Crystal	Space group	Case	Method	Remark	Result	experimental value
Hf2SnSe3Te3	P3m1	-	MS1	doubtful: the average over energy may be far from the value at the Fermi level itself, and can even change the other way	density of states within about 0.2 eV of the Fermi energy 0.199 states/eV per atom	-
kotulskite (PdTe)	P63/mmc	+2.25% shear strain between [1-100] and [0001]	r²SCAN	-	density of states within about 0.2 eV of the Fermi energy 0.475 states/eV per atom; Fermi-surface average of vF 5.931 10⁵ m/s; energy relative to the unstrained structure 0.414 meV/atom; shear stress 0.361 GPa	-
Nb2TiZr2N5	R3m	-	r²SCAN	-	density of states within about 0.2 eV of the Fermi energy 0.372 states/eV per atom	-
In4Bi2SeS	I-4m2	-	HSE	-	density of states within about 0.2 eV of the Fermi energy 0.275 states/eV per atom	-
NbCu2	I4/mmm	on the lattice of MoCu2	HSE	-	density of states within about 0.2 eV of the Fermi energy 0.508 states/eV per atom; Fermi-surface average of vF 6.814 10⁵ m/s; modulus of rigidity (Hill average) 45.60 GPa; Young's modulus E in the Hill approximation 127.2 GPa; second-order elastic constant C11 326.6 GPa; second-order elastic constant C12 139.3 GPa	-
Sc5Bi4Te	Immm	-	r²SCAN	-	density of states within about 0.2 eV of the Fermi energy 0.296 states/eV per atom	-
UAgAl	P63/mmc	-	WC	-	density of states within about 0.2 eV of the Fermi energy 1.383 states/eV per atom; DOS spin polarization near EF 44.48 %; largest on-site spin moment 2.183 μB	-
MnCoGe	P63/mmc	-2.25% uniaxial strain along [11-20], other dimensions held	HISS	-	density of states within about 0.2 eV of the Fermi energy 0.202 states/eV per atom; DOS spin polarization near EF -1.53 %; largest on-site spin moment 3.860 μB	MnCoGe (hexagonal Ni2In-type, P63/mmc): ordered moment = 2.4 μB (for Mn, NMR)
beta-MoB	Cmcm	+1% biaxial strain in the (100) plane, other dimensions held	LDA	-	density of states within about 0.2 eV of the Fermi energy 0.474 states/eV per atom; Fermi-surface average of vF 5.541 10⁵ m/s	-
Sn	P6/mmm	-	rSCAN	-	density of states within about 0.2 eV of the Fermi energy 0.458 states/eV per atom; Fermi-surface average of vF 14.98 10⁵ m/s	-
NbSnAs	P4/nmm	-	LDA (VWN)	-	density of states within about 0.2 eV of the Fermi energy 0.388 states/eV per atom	-
TiNiGe	P-62m	-	GGA-PBEsol	-	density of states within about 0.2 eV of the Fermi energy 0.669 states/eV per atom	-
CaAg2Ge2	I4/mmm	+4.5% biaxial strain in the (001) plane	WC	-	density of states within about 0.2 eV of the Fermi energy 0.314 states/eV per atom	-
Hf2PtGe	P21/m	+1.5% biaxial strain in the (001) plane	HSE	-	density of states within about 0.2 eV of the Fermi energy 0.460 states/eV per atom; energy relative to the unstrained structure 6.696 meV/atom; mean in-plane normal stress in the tension-positive convention 3.561 GPa	-
Pd3Se4	C2/m	-0.5% uniaxial strain along [100]	GGA-PBEsol	-	density of states within about 0.2 eV of the Fermi energy 0.445 states/eV per atom; energy relative to the unstrained structure 0.115 meV/atom; longitudinal stress in uniaxial tension (+) or compression (−) -0.331 GPa	-
TiN	P-6m2	-	LDA	-	density of states within about 0.2 eV of the Fermi energy 0.949 states/eV per atom; Fermi-surface average of vF 2.361 10⁵ m/s; largest on-site spin moment 0.000 μB	-